First-principles data

Crystal	Symmetry	Case	Functional	Remark	Result	measured
La2IrIn8	No. 123	-	DFT-LDA	-	density of states within about 0.4 eV of the Fermi energy 0.428 states/eV per atom	-
Pb3SiSe	No. 74	-	WC	-	density of states within about 0.2 eV of the Fermi energy 0.378 states/eV per atom	-
CeScSi	I4/mmm	-	DFT-LDA	-	net spin moment 0.23 μB/atom	-
LaScH2I4	No. 12	-	HSE03	-	theoretical band-gap energy 2.82 eV	-
ScMnIr4	No. 216	-	DFT (PBEsol)	not the ground state	density of states within about 0.2 eV of the Fermi energy 0.954 states/eV per atom; DOS spin polarization near EF -1.29 %; highest spin magnetic moment among all atomic sites 4.000 μB	-
Ir2Co3PtAl2	No. 47	-	DFT (PBEsol)	-	longitudinal sound speed in the polycrystalline material 5.108 km/s; isotropic aggregate VS 2.657 km/s; Debye temperature ΘD from the average sound velocity 379.7 K	-
Nb4Sn4BiSb3	I4mm	-	DFT (PBEsol)	-	density of states within about 0.4 eV of the Fermi energy 0.330 states/eV per atom	-
HfMnAuRh	No. 216	-	DFT (r2SCAN)	-	density of states within about 0.2 eV of the Fermi energy 0.565 states/eV per atom; avg. Fermi velocity vF 6.225 10⁵ m/s; DOS spin polarization near EF -14.10 %; Hill-averaged shear modulus GH 28.95 GPa; Young's modulus (Voigt–Reuss–Hill average) 82.04 GPa; elastic stiffness constant C11 174.3 GPa	-
Pb2HfTiO6	Fm-3m	-	HSEsol	-	theoretical band-gap energy 3.52 eV	-
La4Pb3	R-3	-	PET-MAD-S 1.6 (machine-learned potential)	-	V/N 34.2 Å^3/atom	La4Pb3 (I-43d): volume = 33.81 Å³/atom (diffraction)
CrMnCo4Al2	No. 123	-	PBEsol+DMFT	-	maximum long-time d-shell magnetic moment in the paramagnetic phase 3.293 μB; maximum short-time (τ = 0) d-shell moment 3.503 μB	-
CuAu2AgIn2	R3m	-	DFT (PBEsol)	-	V/N 20.6 Å^3/atom	-
UCo4Sn	No. 216	ε_[111] = +1.5%, uniaxial	DFT (r2SCAN)	-	density of states within about 0.2 eV of the Fermi energy 1.094 states/eV per atom; strain energy 1.868 meV per atom; axial stress under uniaxial loading (tensile positive) 2.867 GPa	-
Ni3Pt5Si4	No. 121	ordering with I-42m symmetry, 58% of pairs unlike	PET-OMat-S (machine-learned potential)	-	formation enthalpy -0.59 eV per atom	-
Nb10Pb7	No. 162	-	SCAN+rVV10	-	V/N 20.6 Å^3/atom	-
La2Pd3CuAl4	No. 115	-	PET-OMAD-S (machine-learned potential)	-	formation enthalpy -0.70 eV per atom	-
Mn2SeTe	No. 59	(001) in-plane biaxial strain of +3%, no out-of-plane cell relaxation	PBEsol+DMFT	not the ground state	theoretical band-gap energy 0.60 eV	Mn2SeTe (alloy, P63mc): band gap = 2.7 eV (film, UV-visible optical transmission)
LaNiAl	C2/m	+1.12% shear strain between [010] and [100]	DFT (PBEsol)	-	theoretical band-gap energy 0.00 eV	unstrained LaNiAl (phase not stated): band gap = 0 eV (a metal, no gap)
Y3Ni2MnAl3	P-62m	spins 120° spiral	DFT-LDA	-	net spin moment 0.00 μB/atom	-
Ag2SiSeTe2	Cmc21	-	DFT (r2SCAN)	-	formation enthalpy -0.15 eV per atom	-
InGa3SbAs3	No. 156	-	DFT (PBEsol)	-	V/N 25.5 Å^3/atom	-
Mn2Co3Sn	No. 164	-	DFT (r2SCAN)	-	mass per unit volume 8.856 g/cm3; mean nearest-neighbor separation 2.482 angstrom; a 4.136 angstrom; cell length c 5.130 angstrom; avg. NN distance at the Sn site (8 neighbors) 2.567 angstrom	-
PtNi2Cu3	No. 38	-	EAM (force field)	-	V/N 11.6 Å^3/atom	-
D022 VPt3	I4/mmm	spins ferromagnetic	DFT (r2SCAN)	-	density of states within about 0.4 eV of the Fermi energy 0.830 states/eV per atom; DOS spin polarization near EF 35.76 %; highest spin magnetic moment among all atomic sites 1.223 μB	VPt3 (phase not stated): ordered moment = 1 μB (for V, 1.7 K, atomically ordered)
Mo3VS7Te	No. 6	-	rev-vdW-DF2	-	V/N 18.5 Å^3/atom	-
NbW2MoS8	No. 156	ε_[1-100] = +2.4%, uniaxial	HSE12	-	density of states within about 0.4 eV of the Fermi energy 0.158 states/eV per atom	-
Al5Sb3Te3	Pmm2	+1.5% biaxial strain in the (001) plane	DFT (r2SCAN)	-	strain energy 3.036 meV per atom; mean in-plane normal stress in the tension-positive convention 1.021 GPa	-
LiSr2RuO6	I4/m	-	DFT (PBEsol)	doubtful	frequency of the lowest Γ-point optical mode (negative values denote imaginary frequencies) 62.45 cm-1	-
CaAu5	No. 191	-	PET-OMat-S (machine-learned potential)	-	elastic stiffness constant C44 13.07 GPa; Poisson's ratio (Hill) 0.402; longitudinal sound speed in the polycrystalline material 2.978 km/s; isotropic aggregate VS 1.204 km/s; Debye temperature ΘD from the average sound velocity 146.6 K	-
Cu5Ir	No. 123	-	MACE-MPA-0 (machine-learned potential)	-	V/N 12.5 Å^3/atom	-
Zr6MoWN12	No. 8	ε_[010] = +0.5%, uniaxial	DFT (r2SCAN)	-	maximum distance from Mo to its first-shell neighbors 1.884 angstrom; mean transverse strain ε_trans -0.109 %	-
Sr3Sb2O8	No. 166	-1% (0001) biaxial strain	DFT (r2SCAN)	-	strain energy 1.451 meV per atom; mean in-plane normal stress in the tension-positive convention -1.272 GPa	-